First-principles data

According to optB86b-vdW, beta-Co has a second-order elastic constant C12 of 184.2 GPa, a second-order elastic constant C44 of 154.3 GPa, a largest on-site spin moment of 1.583 μ_B, a ν_H of 0.294, a longitudinal wave velocity of the polycrystalline aggregate of 6.335 km/s and a polycrystalline shear wave velocity of 3.424 km/s. Measurements on it find a C12 of 160 GPa (298 K), a C44 of 92 GPa (298 K) and a Poisson's ratio of 0.337 (β (fcc), 298 K). Measurements on Co (P63/mmc) find a longitudinal speed of sound of 5.73 km/s (polycrystal) and a transverse speed of sound of 3000 m/s, or 3 km/s. Measurements on Co (cubic close-packed (fcc), nanocrystalline, Fm-3m) find an ordered moment of 1.8 μB (film, 21.6 nm, for Co, 300 K, SQUID magnetometry).